Computed values

## AlFeIrNb(110) slab (space group F-43m, cubic), 8.6 Å film
DFT-r2SCAN results
total magnetic moment per atom: 0.36 μB per atom

## La3In2Ga2 (space group C2/m), (010) surface, 4.1 Å film
BEEF-vdW results
computed VBM–CBM gap: 0.00 eV

## Mo8Nb3W5 (space group Cmmm, orthorhombic)
DFT-PBEsol results
compression modulus: 273 GPa

## AgCa2Cu3P4 (space group P-4m2, tetragonal)
DFT-PBEsol results
near-Fermi-level density of states (DOS, window half-width ≈ 0.4 eV): 0.304 states/eV per atom
GH: 36.30 GPa
VRH Young's modulus: 97.20 GPa
c11: 132.3 GPa
c12: 79.63 GPa
c13: 81.37 GPa

## ordered Ta0.6Nb0.4C(010) slab (space group Immm, orthorhombic), 8.9 Å film
DFT-r2SCAN results
specific surface energy: 1.62 J/m2

## RuB2 (space group Pmmn)
DFT-r2SCAN results
lattice constant a: 2.869 Å
unit cell dimension b: 4.642 Å
c: 4.038 Å
density: 7.577 g/cc
mean distance to the closest neighbouring atom: 1.932 Å
minimum distance between any two atoms: 1.819 Å
measured: a = 4.646, b = 2.866, c = 4.046 Å (orthorhombic, powder XRD, on the paper's own axes), density = 7.567 g/cm³ (X-ray)

## YPd2Sn (space group P63/mmc), (10-10) surface, 11.8 Å film
mBEEF results
work function φ: 3.59 eV

## AgIn2Ni3 (space group P-6m2, hexagonal), neutral Ag-on-Ni antisite (Ag_Ni), 36-atom cell
OFR2 results
near-Fermi-level density of states (DOS, window half-width ≈ 0.4 eV): 0.679 states/eV per atom

## MgScCu2Ga2 (space group P-3m1), (11-20) surface, 10.6 Å film
r²SCAN+D3(BJ) results
near-Fermi-level density of states (DOS, window half-width ≈ 0.2 eV): 0.458 states/eV per atom

## La2MgNi3Sb4 (space group P-4m2, tetragonal), neutral Mg-on-Sb antisite (Mg_Sb) (site 3 of 3), 30-atom cell, from the pure elements
DFT-r2SCAN results
defect formation enthalpy ΔHf: 2.30 eV

## S3Sc2Y (space group P-3m1, trigonal)
SOGGA results
remark: doubtful: it includes the strain energy of another functional's geometry
ΔEf: -2.01 eV/atom

## C2La2O(010) slab (space group C2/c, monoclinic), 8.6 Å film
DFT-PBEsol results
specific surface energy: 0.82 J/m2